Calculated properties

PET-MAD-S 1.6+D3(BJ) (machine-learned potential) run on Ba2SrS3 [P-3m1] finished: cell volume per atom = 30.7 Å3/atom
r2SCAN+rVV10 run on As3Co4La2Sb [Amm2, No. 38] finished: cell volume per atom = 17.8 Å3/atom
MS-B86bl run on intermetallic ZrTiAu [I4mm, No. 107] finished: cell volume per atom = 19.0 Å3/atom
LDA run on ZrTiS3Se [Cm] finished: cell volume per atom = 19.9 Å3/atom
r2SCAN run on AlBP2 [P3m1], +1% uniaxial strain along [1-100] finished: cell volume per atom = 16.1 Å3/atom
rVV10 run on CaClI [C2/m, No. 12], -1.5% uniaxial strain along [001] finished: cell volume per atom = 33.8 Å3/atom
HSE06 run on rocksalt vanadium nitride [Fm-3m, No. 225] finished: cell volume per atom = 8.4 Å3/atom [measured: volume = 8.79 Å³/atom (diffraction)]
PET-OMat-S+D3(BJ) (machine-learned potential) run on ordered Mg0.5Zn0.5S [P3m1, No. 156], +1.2% biaxial strain in the (0001) plane finished: cell volume per atom = 21.2 Å3/atom
SCAN run on NbW3CN3 [P-6m2] finished: cell volume per atom = 10.3 Å3/atom
r2SCAN run on TaRu5Si4 (tantalum ruthenium silicide) [P4/mmm, No. 123], -1.5% biaxial strain in the (110) plane finished: cell volume per atom = 12.8 Å3/atom
PBEsol+D3(BJ) run on FNaRb2Te [P4/mmm, No. 123] finished: cell volume per atom = 27.5 Å3/atom
PBEsol run on Mg6SSe5 [C2/m, No. 12] finished: cell volume per atom = 19.8 Å3/atom
PBEsol run on PtCoSi (platinum cobalt silicide) [F-43m, No. 216] finished: cell volume per atom = 13.5 Å3/atom
rev-vdW-DF2 run on Sr2AgSi (strontium silver silicide) [Amm2, No. 38] finished: cell volume per atom = 29.9 Å3/atom
PET-MAD-S 1.6 (machine-learned potential) run on Cs5AgBr4 (cesium silver bromide) [I4/mmm, No. 139] finished: cell volume per atom = 49.6 Å3/atom
PBEsol run on intermetallic Hf8Rh2AgAu [I4/mmm, No. 139] finished: cell volume per atom = 19.1 Å3/atom
SCAN run on MgLa2ZrO6 (magnesium lanthanum zirconium oxide) [R-3, No. 148] finished: cell volume per atom = 13.1 Å3/atom
PBEsol run on intermetallic Nb4Pt [R-3m, No. 166] finished: cell volume per atom = 16.9 Å3/atom
MACE-MPA-0 (machine-learned potential) run on Cd4HgS2Te3 [R3m, No. 160] finished: cell volume per atom = 32.5 Å3/atom
PBEsol run on K2AuF [R-3m] finished: cell volume per atom = 25.4 Å3/atom
PBEsol run on NaAlAsH [P63mc], at 6 GPa finished: cell volume per atom = 16.1 Å3/atom
LDA run on Br2O2Sr2Zn [C2/m, No. 12], +1% biaxial strain in the (100) plane finished: cell volume per atom = 20.6 Å3/atom
r2SCAN run on intermetallic CrMo3Ru2 [R-3m, No. 166], +1.2% biaxial strain in the (11-20) plane finished: cell volume per atom = 14.8 Å3/atom
TM run on BSiAsN4 [R3] finished: cell volume per atom = 13.0 Å3/atom